DFT results

crystal	space group	method	remark	theoretical band gap [eV]	experiment
Tl2BaCr2O8	R-3m	DFT-HSE06	-	4.03	-
PrTiSbO6	P312, trigonal	DFT-HSE06	4f levels left out	4.69	-
PdAl31Bi16P16 (palladium aluminum bismuth phosphide)	C2, monoclinic	DFT-HSE06	-	0.28	-
orthorhombic BaSi2	-	DD-RSH-CAM with spin-orbit coupling	-	1.26	band gap 1.3 eV
Sm3AgN (samarium silver nitride)	Imma, orthorhombic	DFT-HSE06	4f levels left out	0.00	-
r-BS	-	HSE06+D3	-	2.78	band gap 3.1 eV (rhombohedral layered r-BS, powder, 300 K, UV-visible absorption spectroscopy)
K2Sn2S3 (potassium tin sulfide)	I213, cubic	DFT-HSE06	-	1.54	-
Mg2Hg2CdSe5 (magnesium mercury cadmium selenide)	I-4m2, tetragonal	DD-r2SCANH with spin-orbit coupling	-	1.48	-
BaTeO3	P21/m, monoclinic	HSE06+D3	-	3.78	band gap 3.7 eV (powder, diffuse reflectance)
LaOBr	P4/nmm, tetragonal	DFT-HSE06	-	5.49	band gap 5.35 eV (powder, diffuse reflectance)
AgMg2GaS4 (silver magnesium gallium sulfide)	I-42m, tetragonal	an optimally tuned hybrid with spin-orbit coupling	-	4.04	-
farringtonite Mg3(PO4)2	P21/c	DFT-HSE06	-	7.18	-
Lu2TiO5	Pnma	DFT-HSE06	-	5.10	-
Sn4GeTe4Se	R3m, rhombohedral	HSE06+D3	-	0.27	-
CaB2O4	P21/c, monoclinic	DFT-HSE06	-	8.49	-
realgar (As4S4)	P21/c, monoclinic	DFT-HSE06	-	2.55	optical gap 2.4 eV (realgar, photoconductivity)